wurtzite GaAs [P63mc], +1.2% biaxial strain in the (0001) plane by DFT (PBE) (remark: without LO-TO splitting) => highest phonon wavenumber at q = 0 (without LO–TO splitting) 247 cm-1 [experiment: GaAs (P63mc): highest zone-centre phonon 267 cm⁻¹ (nanostructure, Raman scattering at room temperature)]
Pb8S2Se3Te3 [#25], -1% axial strain in the [001] direction by DFT (PBE) => strain energy 0.542 meV per atom, uniaxial tensile stress (negative in compression) -0.548 GPa
ZrPdS4 [#10], -1.2% isotropic strain within the (100) plane by GW (G0W0@PBE) => theoretical band-gap energy 0.73 eV
K6TaNbSe16 [#5] by DFT (PBE) => density 3.859 g/cm^3, average distance from each atom to its closest neighbor 2.654 angstrom, lattice constant a 13.43 angstrom, cell parameter along the b axis 8.595 angstrom, c lattice constant 13.44 angstrom, cell angle beta (conventional cell) 100.5 °
ThSi2 [#191] by DFT (PBEsol) => volume 19.9 Å³/atom [experiment: volume 20.38 Å³/atom (diffraction)]
half-Heusler TiFeSb by DFT (PBE) => magnetic moment per atom 0.29 Bohr magnetons per atom
AuCu3 [#187] by AM05 => theoretical band-gap energy 0.00 eV [experiment: AuCu3 (Fm-3m): band gap 0 eV (a metal, no gap)]
SiSn [I-4m2], at 3 GPa by DFT (PBEsol) => electronic density of states near the Fermi level (within about 0.2 eV) 0.385 states/eV per atom, mean Fermi speed 12.81 10⁵ m/s
MgCd4ZnTe6 [Cm] by DFT (r2SCAN) => enthalpy of formation -0.64 eV/atom
GeSiO4 [#5], at a pressure of 3 GPa by DFT (PBEsol) => volume 13.9 Å³/atom
CuAuClI [#25] by SevenNet-0+D3(BJ) (machine-learned potential) => enthalpy of formation -0.18 eV/atom
Sc2H3Br3 [R32] by PBE+D3(BJ) => enthalpy of formation -1.13 eV/atom